Computed values

formula	space group	system	method	remark	result	observed
orthorhombic Sc4In3N7	Immm	-	DFT (PBEsol)	-	static dielectric constant κ 43	-
monoclinic SnGeHgO2Cl2	Cm	-	hybrid DFT (HSE06)	-	computed lowest direct band-gap energy E_dir 3.227 eV	-
monoclinic Sc3AsS2Se4	Cm	+2.25% [010] uniaxial strain	rVV10	-	mean atomic volume 24 Å³ per atom	-
MgMoS4	P2/c	-	DFT (r2SCAN)	-	min. optical phonon freq. at Γ (imag. as negative) 36.43 1/cm	-
rhombohedral SnSe	R-3m	-	r²SCAN+rVV10	-	mean atomic volume 29 Å³ per atom	SnSe (Fm-3m): volume 27.27 Å³/atom (diffraction)
monoclinic Cs2CaThSe4	P2/m	-	DFT (PBEsol)	-	me* 0.60 m₀	-
trigonal YIn6GaN8	P3m1	-	DFT-LDA	-	computed energy gap 0.2 eV	-
monoclinic SrLa2TiO6	C2/m	-	DFT (r2SCAN)	-	mean atomic volume 15 Å³ per atom	-
AlAs	P42/mnm	-	sX-LDA	-	min. optical phonon freq. at Γ (imag. as negative) 31.50 1/cm	-
orthorhombic Na4Li2PSb	Amm2	-	DFT (r2SCAN)	-	orientationally averaged effective hole mass (harmonic average) 0.690 m₀	-
PdAuIn	Imma	on the lattice of NiAuIn	OFR2	-	density of electronic states g(E) within roughly 0.2 eV on either side of the Fermi level 0.338 states/eV per atom	-
orthorhombic BeCd4Se3Te2	Imm2	under 2 GPa pressure	hybrid DFT (HSE06)	-	computed lowest direct band-gap energy E_dir 1.465 eV	-
orthorhombic V2NiSi2	Immm	-	RPA@r²SCAN	-	formation energy per atom -0.5 eV per atom	-
tetragonal Ti4GaGe	P4/mmm	cell parameters taken from V4GaGe	DFT (PBEsol)	-	electrical resistivity at 300 K 39 μΩ·cm	-
triclinic CuAgZnSiSTe3	P1	biaxial ε∥ = -0.8%, (001) plane	DFT (r2SCAN)	-	computed energy gap 0.6 eV	-
tetragonal ScPtPd2	P4/mmm	under 5 GPa pressure	hybrid DFT (HSE06)	-	density of electronic states g(E) within roughly 0.2 eV on either side of the Fermi level 0.443 states/eV per atom; avg. Fermi velocity vF 5.403 10⁵ m/s	-
tetragonal SrAuZn2Ga	I4mm	-	DFT (r2SCAN)	-	density of electronic states g(E) within roughly 0.2 eV on either side of the Fermi level 0.458 states/eV per atom; ħω_p (directional average) 5.500 eV; ħω_p,ab 5.479 eV; Drude ħω_p (c-axis component) 5.542 eV; mean ρ0 × λ over crystal directions 12.96 10⁻¹⁶ Ω m²; product of resistivity and electron mean free path in the ab plane 11.87 10⁻¹⁶ Ω m²	-
cubic Mg4ZnCd3Al4	P-43m	-	PET-OMAD-S (machine-learned potential)	-	formation energy per atom 0.1 eV per atom	-
Mg2GeO4	Imma	-	r²SCAN+D3(BJ)-ATM	-	mean atomic volume 10 Å³ per atom	Mg2GeO4 (Fd-3m): volume 10.01 Å³/atom (diffraction)
orthorhombic AgSbO2	Pnma	-	DFT (r2SCAN)	-	polycrystalline transverse sound velocity 1.356 km/s; θD^el 174.5 K	-
orthorhombic RbAgH2Br4	I222	-	PBEsol+D3	-	computed energy gap 2.9 eV	-
orthorhombic K4SiGeP4	I222	-	SevenNet-0 (machine-learned potential)	-	modulus of rigidity (Hill average) 11.40 GPa; VRH-averaged elastic modulus E 29.57 GPa; Hill-averaged Poisson ratio 0.297; isotropic aggregate VP 4.176 km/s; polycrystalline transverse sound velocity 2.245 km/s; θD^el 245.8 K	-
orthorhombic Rb2PtSe2	Immm	biaxial ε∥ = +1.2%, (100) plane	hybrid DFT (HSE06)	-	computed lowest direct band-gap energy E_dir 2.646 eV; elastic strain energy 1.332 meV atom⁻¹; average in-plane stress (σxx + σyy)/2 (tensile > 0) 0.613 GPa	-
orthorhombic Sc3GaN4	Cmmm	biaxial ε∥ = -1.5%, (010) plane	PET-OMAD-S (machine-learned potential)	-	mean atomic volume 11 Å³ per atom	-
rhombohedral PdPtH6	R-3	-	DFT (PBEsol)	-	mean atomic volume 8 Å³ per atom	-
cubic CsKTe	F-43m	-	vdW-DF2	-	mean atomic volume 55 Å³ per atom	-
hexagonal CaRhP	P-6m2	-	HSE12s	-	avg. Fermi velocity vF 5.269 10⁵ m/s	-
trigonal GaSc3N3As	P3m1	-	hybrid DFT (HSE06)	without LO-TO splitting	maximum zone-center phonon frequency (no LO-TO splitting) 663 1/cm	-
Nb2CuSn	P4/mmm	-	optPBE-vdW	without LO-TO splitting	maximum zone-center phonon frequency (no LO-TO splitting) 236 1/cm	-
rhombohedral RbIO3	R3m	-	AFQMC	-	energy of cohesion 3.097 eV per atom	-
tetragonal MgYSn2	P4/mmm	+1.5% [001]/[110] shear strain	optB88-vdW	-	density of electronic states g(E) within roughly 0.2 eV on either side of the Fermi level 0.467 states/eV per atom; avg. Fermi velocity vF 7.266 10⁵ m/s; elastic strain energy 0.356 meV atom⁻¹; σ_shear 0.285 GPa	-
cubic ScCu4Sn	F-43m	-	DFT (PBEsol)	-	mean atomic volume 14 Å³ per atom	-